Computed values

Ga3Al2P2Sb3 in R3m / HSE06 / mean atomic volume: 25.3 Å3/atom
alpha-silver gallate, +1.5% shear strain between [11-20] and [0001] / HSE06 (remark: without LO-TO splitting) / highest optical phonon frequency at Γ: 675 cm^-1 [experiment: unstrained AgGaO2 (3-layer polytype, R-3m): highest zone-centre phonon 674 cm⁻¹ (powder, Raman)]
Rh3AuZn2 in P4/mmm / PET-OMAD-S (machine-learned potential) / max. Γ phonon freq. (computed cell): 255.9 cm^-1
HfTi2C2N in P3m1 / PBEsol / density of states N(E) averaged over approximately EF ± 0.2 eV: 0.217 states/eV per atom / G_VRH: 201.3 GPa / polycrystalline Young's modulus (Hill): 481.9 GPa / C11: 528.6 GPa / C12: 134.3 GPa / C13: 133.9 GPa